DFT results

With r²SCAN, we obtain for BaSrZnWO6 [F-43m] a theoretical band-gap energy of 3.38 eV. Measurements on BaSrZnWO6 (Fm-3m) find a band gap of 3.5 eV (powder, 295 K, diffuse reflectance).